First-principles data

Experimentally, unstrained PbF2 (Pnma) has a volume of 15.91 Å³/atom (diffraction). α-lead fluoride (-0.5% (010) biaxial strain) was studied in SevenNet-0 (machine-learned potential), where its mean atomic volume equals 16.7 A^3/atom.
Within DFT (PBEsol), monoclinic RuNi₃Ge₄ in Pm, monoclinic is found to have a mean atomic volume of 13.5 A^3/atom.
trigonal Hg₃SeTe₂ in P3m1, trigonal was studied in DFT (PBEsol), where its mean atomic volume equals 32.7 A^3/atom.
Within DFT (LDA), orthorhombic CsNa₅S₆ in Amm2, orthorhombic is found to have a mean atomic volume of 23.6 A^3/atom.
cubic IrBi₃ in Im-3, cubic was studied in DFT (r2SCAN), where its mean atomic volume equals 28.8 A^3/atom.
Within DFT (PBEsol), ZrFeH2 in Cmmm is found to have a mean atomic volume of 8.6 A^3/atom.
Experimentally, SnSe (Fm-3m) has a volume of 27.27 Å³/atom (diffraction). Within DFT (LDA), beta-tin selenide is found to have a mean atomic volume of 25.1 A^3/atom.
Measurements on Se (P3121) find a volume of 26.10 Å³/atom (diffraction). Se in P3121 was studied in DFT (LDA), where its mean atomic volume equals 22.9 A^3/atom.